DFT results

Compound & Symmetry & System & Method & Remark & Result & expt. \\
\hline
cubic GaN & - & under 8 GPa & r²SCAN & - & volume 11.0 Å³ per atom & GaN (P63mc) at ambient pressure: volume 11.52 Å³/atom (diffraction) \\
YAgP & P-6m2, hexagonal & - & HISS & - & elastic constant C13 44.18 GPa; elastic constant C33 146.1 GPa; elastic constant C44 54.66 GPa; Poisson's ratio (Hill average) 0.333; longitudinal speed of sound in a polycrystal 4.880 km/s; transverse speed of sound in a polycrystal 2.444 km/s & - \\
Li4IClBr2 & I-4 & - & TASK & - & electron effective mass 0.55 electron masses & - \\
ScAlCl6 & C2, monoclinic & at the lattice parameters of YAlCl6 & HSE06+D3 & - & lowest optical phonon at the zone centre (negative if imaginary) 86.37 cm⁻¹ & - \\
Mo3In & P4/mmm, tetragonal & at the lattice parameters of Ta3In & LDA & - & density of states within about 0.2 eV of the Fermi level 0.680 states/eV per atom; mean Fermi velocity 3.045 10⁵ m/s & - \\
ZnPdPtSi2 & C2 & - & LDA & doubtful: it includes the strain energy of another functional's geometry & energy of mixing from ZnPt2Si2 and ZnPd2Si2 in the C2/m structure -6.490 meV/atom & - \\
chalcostibite CuSbS2 & Pnma & -2.4% biaxial strain in the (001) plane, other dimensions held & r²SCAN+D3(BJ)-ATM & - & theoretical smallest direct gap 1.306 eV & unstrained CuSbS2 (Pnma): smallest direct gap 1.45 eV (powder, diffuse reflectance) \\
Co4Al3Ge & P4/mmm, tetragonal & (001) in-plane biaxial strain of -3% & HISS & doubtful: the cells may be in different spin or electronic states, so their differences needn't come from the stated change & density of states within about 0.2 eV of the Fermi level 0.142 states/eV per atom; spin polarisation near the Fermi level 13.88 %; largest spin moment on one atom 0.990 μB; energy relative to the unstrained cell 0.245 meV/atom & - \\
La2Mn2O3Te2 & I4/mmm, tetragonal & at the lattice parameters of La2Mn2O3Se2 & r²SCAN & - & theoretical smallest direct gap 0.947 eV & - \\
CaHgCl2 & R-3m, rhombohedral & +1.12% [0001]/[11-20] shear strain & PET-OMat-S (machine-learned potential) & doubtful: it relaxed to a cell whose proportions differ from the given one's by over 8% & shear stress -0.003 GPa & - \\
Ag4Au4Se3S & Cm, monoclinic & - & GGA-PBEsol & doubtful: the cell and its end members may not have kept one structure & energy of mixing from AgAuS and AgAuSe in the P21/m structure 3.233 meV/atom & - \\
ScTi & Pmma & - & r²SCAN & - & density of states within about 0.4 eV of the Fermi level 1.357 states/eV per atom; shear modulus (Hill average) 35.52 GPa; Young's modulus (Hill average) 92.36 GPa; highest zone-centre vibration of the computed cell 261.8 cm⁻¹; energy of mixing from Ti and Sc in the P63/mmc structure 83.83 meV/atom; Poisson's ratio (Hill average) 0.300 & - \\
V2MoCr & Cmmm, orthorhombic & - & HSE06 & - & density of states within about 0.4 eV of the Fermi level 0.673 states/eV per atom & - \\
Ir2CuZn & P4mm, tetragonal & - & r²SCAN+rVV10 & - & density of states within about 0.2 eV of the Fermi level 0.678 states/eV per atom; mean Fermi velocity 3.799 10⁵ m/s; shear modulus (Hill average) 100.5 GPa; Young's modulus (Hill average) 262.0 GPa; elastic constant C11 433.4 GPa; elastic constant C12 127.4 GPa & - \\
Ba2Sr2Ti2Se7S & P1, triclinic & - & MACE-MPA-0 (machine-learned potential) & - & shear modulus (Hill average) 10.88 GPa; Young's modulus (Hill average) 28.05 GPa; highest zone-centre vibration of the computed cell 406.1 cm⁻¹; energy of mixing from BaSrTiS4 and BaSrTiSe4 in the P21/m structure -6.534 meV/atom; Poisson's ratio (Hill average) 0.289; longitudinal speed of sound in a polycrystal 2.939 km/s & - \\
KMg3ZnPAs2 & Pmm2, orthorhombic & - & GGA-PBEsol & without LO-TO splitting & highest zone-center phonon 326 cm⁻¹ & - \\